Computed values

anatase HfO2 (I41/amd, No. 141) by HSE06@PBE => calculated largest energy gap near the Fermi level 6.296 eV, calculated energy gap between occupied and unoccupied states 6.296 eV; vs experiment: HfO2 (monoclinic, P21/c): band gap 5.7 eV
SnSiGe2 (P-4m2, No. 115), neutral antisite germanium on the tin sublattice, 32-atom supercell by HSEsol => calculated largest energy gap near the Fermi level 0.566 eV, calculated energy gap between occupied and unoccupied states 0.566 eV
CoNaF4 (Cmmm, No. 65), oxygen-for-fluorine substitution (next to 1 Co), with 6.25% oxygen by DFT-HSE06 (remark: doubtful) => calculated largest energy gap near the Fermi level 3.103 eV
willemite-II Si3N4 (I-43d, No. 220), germanium-for-silicon substitution, 1/12 substitution by PBE0@PBE => calculated largest energy gap near the Fermi level 5.988 eV, calculated energy gap between occupied and unoccupied states 5.988 eV; vs experiment: undoped Si3N4 (amorphous): band gap 5.0 eV (298 K)
TiBaO3 (Amm2, No. 38), antimony-for-titanium substitution, 1/6 substitution by DFT-PBEsol => calculated largest energy gap near the Fermi level 2.217 eV, calculated energy gap between occupied and unoccupied states 0.000 eV; vs experiment: undoped TiBaO3 (tetragonal perovskite): band gap 3.2 eV (approximate value)
Zn2SSe (P3m1) by DFT-r2SCAN => calculated largest energy gap near the Fermi level 2.033 eV, calculated energy gap between occupied and unoccupied states 2.033 eV
Sb2Se3, isolated sheet by DFT-HSE06 => calculated largest energy gap near the Fermi level 1.293 eV, calculated energy gap between occupied and unoccupied states 1.293 eV
Si2N2O (Cmc21, No. 36), chlorine-for-oxygen substitution, 1/6 substitution by HSE06@PBE => calculated largest energy gap near the Fermi level 4.374 eV, calculated energy gap between occupied and unoccupied states 1.087 eV, total spin moment per cell 1 Bohr magnetons, highest spin magnetic moment among all atomic sites 0.166 Bohr magnetons
SnSi7C8 (Pm, No. 6), neutral silicon vacancy (site 5 of 7), 32-atom supercell by HSE06@PBE (remark: doubtful) => calculated largest energy gap near the Fermi level 1.194 eV
Ga4Te3Se (P3m1) by HSEsol => calculated largest energy gap near the Fermi level 0.987 eV, calculated energy gap between occupied and unoccupied states 0.987 eV
AlInS3 (P63/mmc, No. 194), neutral sulfur vacancy (3-fold site), 30-atom supercell by HSE06@PBE => calculated largest energy gap near the Fermi level 1.504 eV, calculated energy gap between occupied and unoccupied states 1.504 eV
Si2CGe (I-42d), As substituting for Ge, 1 in 8 by DFT (LDA) => calculated largest energy gap near the Fermi level 0.235 eV, calculated energy gap between occupied and unoccupied states 0.000 eV
ZrK2O3 (Pnma, No. 62) by SCAN => calculated largest energy gap near the Fermi level 4.294 eV, calculated energy gap between occupied and unoccupied states 4.294 eV
Be3Cd3S5Se (P3m1, No. 156), neutral sulfur vacancy (site 3 of 5), 36-atom supercell by DFT-PBEsol => calculated largest energy gap near the Fermi level 0.736 eV, calculated energy gap between occupied and unoccupied states 0.291 eV
MoWS4 (P-6m2, No. 187), iodine-for-sulfur substitution (next to 3 W), 1/16 substitution by DFT (LDA) => calculated largest energy gap near the Fermi level 0.544 eV, calculated energy gap between occupied and unoccupied states 0.000 eV; vs experiment: undoped MoWS4 (alloy, P63/mmc): band gap 1.4 eV (photoluminescence at ambient conditions)
AlPS4 (I-4), Ge substituting for P, 12.5% Ge by DFT (LDA) (remark: doubtful: the moment doesn't fit the electron count, so bands are partly filled on this k-mesh) => calculated largest energy gap near the Fermi level 2.192 eV, calculated energy gap between occupied and unoccupied states 0.000 eV